{"formula": "trirutile-type MgTa2O6", "measured": "volume = 11.38 Å³/atom (diffraction)", "xc": "HSE06", "cell volume per atom [Å^3/atom]": 11.4}
{"formula": "Co4PdCu", "sg": "P-6", "case": "on the lattice of Co4NiCu", "xc": "HSEsol", "calculated band gap [eV]": 0.00}
{"formula": "monoclinic C2H8MgN2O4S2", "sg": "No. 14", "case": "at 8 GPa", "xc": "HSEsol", "calculated band gap [eV]": 4.88}
{"formula": "monoclinic Cu2 S1 Se3 Si1 Zn1", "sg": "No. 8", "xc": "r²SCAN", "calculated density [g/cm3]": 5.014, "⟨dNN⟩ [Å]": 2.268, "cell parameter a [Å]": 7.670, "b-axis lattice constant [Å]": 7.731, "unit cell dimension c [Å]": 6.656, "conventional unit cell angle β [degrees]": 124.8}
{"formula": "orthorhombic Ge1 W5", "sg": "No. 65", "xc": "r²SCAN", "cell volume per atom [Å^3/atom]": 15.6}
{"formula": "monoclinic As4 Ga5 In1 P2", "sg": "No. 6", "xc": "PBEsol", "conduction-band effective mass [m0]": 0.04}
{"formula": "Ti2TaNbCo4Al4", "sg": "Cm", "case": "-3% biaxial strain in the (001) plane", "xc": "PET-OMat-S (machine-learned potential)", "cell volume per atom [Å^3/atom]": 13.7}
{"formula": "EuFCl", "sg": "P4/nmm", "case": "+2% uniaxial strain along [001], other dimensions held", "xc": "r²SCAN", "conduction-band effective mass [m0]": 0.70}
{"formula": "tetragonal Al3 Ru2", "sg": "No. 139", "case": "-1% biaxial strain in the (001) plane", "xc": "OFR2", "calculated band gap [eV]": 0.00}
{"formula": "monoclinic As1 Sc3 Te5 Y3", "sg": "No. 8", "xc": "r²SCAN+rVV10", "cell volume per atom [Å^3/atom]": 26.5}
{"formula": "tetragonal Al1 Ga1 Ir4 Mn2", "sg": "No. 123", "xc": "HSE06", "average DOS within approximately ±0.2 eV of the Fermi level [states/eV per atom]": 0.276, "spin polarization near the Fermi level [%]": 51.55, "max. atomic spin moment ms [μ_B]": 4.136}
{"formula": "TiFe2Al", "sg": "P4/mmm", "xc": "PET-OMat-S (machine-learned potential)", "cell volume per atom [Å^3/atom]": 12.4}
{"formula": "YAgTeSe", "sg": "P2/m", "xc": "PET-MAD-S 1.6 (machine-learned potential)", "polycrystalline shear modulus in the Voigt-Reuss-Hill approximation [GPa]": 16.86, "aggregate Young's modulus Y (VRH) [GPa]": 45.20, "νH": 0.341, "vL (polycrystal) [km s⁻¹]": 3.349, "transverse sound velocity vt of the polycrystalline aggregate [km s⁻¹]": 1.647, "elastic-constant Debye temperature TD [K]": 183.7}
{"formula": "Cu2InGaSe4", "sg": "I-4", "xc": "r²SCAN", "cell volume per atom [Å^3/atom]": 25.1}
{"formula": "monoclinic CH6N4O4", "sg": "No. 14", "xc": "rVV10", "remark": "doubtful", "conduction-band effective mass [m0]": 5.47}
{"formula": "tetragonal Au1 In1 Zr1", "sg": "No. 131", "xc": "PBEsol", "calculated band gap [eV]": 0.00}
{"formula": "monoclinic Cu2 Ni2 O6 Te1", "sg": "No. 12", "xc": "PET-OMat-S (machine-learned potential)", "cell volume per atom [Å^3/atom]": 11.5}
{"formula": "monoclinic La1 O4 Rb2 Y1", "sg": "No. 10", "xc": "HSE06+BSE", "reflectivity at 589 nm [%]": 10.24, "index of refraction at 589 nm": 1.941}
{"formula": "trigonal Mn1 Pt6 Sc4 Ti1", "sg": "No. 164", "xc": "PET-OMat-S (machine-learned potential)", "bulk modulus K [GPa]": 140}
{"formula": "tetragonal Ce2 Co2 Ge1 H2 Si1", "sg": "No. 99", "xc": "PBEsol", "cell volume per atom [Å^3/atom]": 14.0}
{"formula": "monoclinic C4 Se6", "sg": "No. 14", "xc": "r²SCAN+D3(BJ)", "hole conductivity effective mass (directional harmonic mean) [m0]": 1.249}
{"formula": "tetragonal Co2 Fe1 In1 N1", "sg": "No. 123", "xc": "r²SCAN", "remark": "doubtful", "bulk modulus K [GPa]": 202}
{"formula": "trigonal Au4 Cu1 In5", "sg": "No. 156", "xc": "OFR2", "remark": "doubtful: it includes the strain energy of another functional's geometry", "enthalpy of formation [eV atom⁻¹]": -0.09}
{"formula": "SrNiPb3", "sg": "I4mm", "case": "on the lattice of SrNiGe3", "xc": "WC", "average DOS within approximately ±0.2 eV of the Fermi level [states/eV per atom]": 0.236}
{"formula": "trigonal Lu1 N2 Y1", "sg": "No. 164", "case": "at 16 GPa", "xc": "PBEsol", "remark": "doubtful", "k (589 nm)": 1.185}
{"formula": "monoclinic Bi4 Pb4 Se5 Te5", "sg": "No. 6", "xc": "GFN1-xTB (tight binding)", "remark": "without LO-TO splitting", "highest phonon wavenumber at q = 0 (without LO–TO splitting) [cm^-1]": 202}
{"formula": "orthorhombic Au1 Cu1 In2 Ni2", "sg": "No. 65", "xc": "PET-OMat-S (machine-learned potential)", "polycrystalline shear modulus in the Voigt-Reuss-Hill approximation [GPa]": 32.65, "aggregate Young's modulus Y (VRH) [GPa]": 87.86, "νH": 0.345, "vL (polycrystal) [km s⁻¹]": 3.816, "transverse sound velocity vt of the polycrystalline aggregate [km s⁻¹]": 1.854, "elastic-constant Debye temperature TD [K]": 238.0}
{"formula": "hexagonal Fe1 Pd1 S2", "sg": "No. 187", "case": "on the lattice of VPdS2", "xc": "PBEsol", "bulk modulus K [GPa]": 94}
{"formula": "orthorhombic Cu1 Hf1 Li1 S4 Zn1", "sg": "No. 16", "case": "+1% uniaxial strain along [010]", "xc": "PBEsol", "conduction-band effective mass [m0]": 0.50}
{"formula": "chalcopyrite ZnSiAs2", "case": "-3.6% biaxial strain in the (110) plane", "measured": "unstrained ZnSiAs2 (chalcopyrite, I-42d): smallest direct gap = 2.13 eV (298 K)", "xc": "HSEsol", "calculated Eg (direct) [eV]": 1.192}
{"formula": "tetragonal Au1 Cd2 Co2 Rh1 Ta2", "sg": "No. 115", "case": "+1% biaxial strain in the (110) plane", "xc": "PET-OMat-S (machine-learned potential)", "E(ε) − E(0) [meV/atom]": 2.512, "average in-plane stress (σxx + σyy)/2 (tensile > 0) [GPa]": 2.520}
{"formula": "cubic Cl6 Cs1 Nb1", "sg": "No. 216", "xc": "PBEsol", "static dielectric constant κ": 5.4}